Crystal	Space group	System	lab value	Theory	Remark	Result
antiperovskite La3InN	Pm-3m	-	volume 26.96 Å³/atom (diffraction)	vdW-DF-cx	-	volume 26.2 Å³/atom
Ag5Pt4Ni intermetallic	Pmmm	fixed Co5Pt4Ni cell	-	PBEsol	-	theoretical band gap 0.00 eV
BTe	Fmm2	+2.25% shear deformation between [010] and [100]	-	TASK	doubtful	mean electron mass 0.37 m_e
niobium cobalt germanide (NbCo3Ge2)	P6_3/mmc	-	-	MS2	doubtful: it includes the strain energy of another functional's geometry	energy of formation -0.39 eV/atom
niobium titanium nitride (Nb2TiN3)	Immm	+3% (100) biaxial strain	-	r²SCAN+D3(BJ)	-	density of states within about 0.2 eV of the Fermi level 0.422 states/eV per atom; energy relative to the unstrained cell 31.51 meV/atom; mean in-plane stress, positive in tension 15.88 GPa
In4GaN2As3	Cm	-	-	PET-OMAD-S (machine-learned potential)	without LO-TO splitting	top optical phonon 527 cm-1
C4H12CdI2N4O4	Fdd2	-	-	LDA	-	theoretical band gap 3.40 eV
Hf2Mn3Co intermetallic	R-3m	-	-	PBEsol	-	volume 13.3 Å³/atom